Calculated properties

formula; space group; theory; result; expt.
SrEuGa4H4; P-3m1; r2SCAN; "shear modulus μ 48.7 GPa; Young's modulus 111 GPa"; -
TiSiO4; F-43m; HSE06; calculated energy gap 5.95 eV; -
Mo2N2O5Sr3; I4/mmm, tetragonal; r2SCAN; total magnetic moment per atom 0.00 μB per atom; -
Pt8Si3; Cmmm, orthorhombic; r2SCAN; "mass density 16.12 g/cm³; formation energy with respect to competing phases -24 meV per atom; atomisation energy per atom 6.06 eV atom⁻¹; total DOS at the Fermi energy 0.31 per eV per atom"; -
YBS3; Pna21; r2SCAN; V/N 19.3 Å3/atom; -
elemental phosphorus; R-3m, rhombohedral; optB86b-vdW; "mass density 3.21 g/cm³; formation energy with respect to competing phases 99 meV per atom; total DOS at the Fermi energy 0.37 per eV per atom"; P (phase not stated): density = 1.83 g/cm³ (293 K)
B4HfZr; P6/mmm, hexagonal; r2SCAN; heat of formation -1.07 eV atom⁻¹; -
lithium cyanide; P4/nmm, tetragonal; rev-vdW-DF2; "calculated difference between the minimum direct gap and the fundamental band gap of the freestanding monolayer 0.12 eV; single-layer E_vac − E_VBM (E_vac − EF for a metal) 8.85 eV; vacuum-level shift from one side of a freestanding layer to the other 0.00 eV; calculated bulk-to-monolayer band-gap widening 1.49 eV; total magnetic moment per area of an isolated single layer 0 μB per nm²"; -
AlInTe2; I4/mcm, tetragonal; r2SCAN+rVV10; total magnetic moment per atom 0.00 μB per atom; -
H6Li3Pt; P-3m1, trigonal; r2SCAN; heat of formation -0.36 eV atom⁻¹; -
Bi3La3PbPt3; R3c, rhombohedral; r2SCAN; calculated energy gap 0.00 eV; -
O2TiV; R-3m, rhombohedral; PBE; "mass density 5.57 g/cm³; formation energy with respect to competing phases 380 meV per atom; atomisation energy per atom 6.15 eV atom⁻¹; total DOS at the Fermi energy 0.37 per eV per atom"; -
rhenium(IV) fluoride; Cmce, orthorhombic; r2SCAN+rVV10; V/N 12.4 Å3/atom; -
copper iron disulfide; P-1, triclinic; r2SCAN; "site magnetic moment (max.) 3.25 μ_B; magnetic polarization J 0.00 T; FM stabilisation energy against the most favourable competing order -349.9 meV per magnetic atom"; CuFeS2 (chalcopyrite, tetragonal, I-42d): ordered moment = 3.85 μB (for Fe, powder neutron diffraction)
MnNiO6Sb2; P2_1/c, monoclinic; PBE; "mass density 6.17 g/cm³; atomisation energy per atom 4.46 eV atom⁻¹"; -
Br4CdSV2; P-3m1, trigonal; r2SCAN+rVV10; V/N 23.8 Å3/atom; -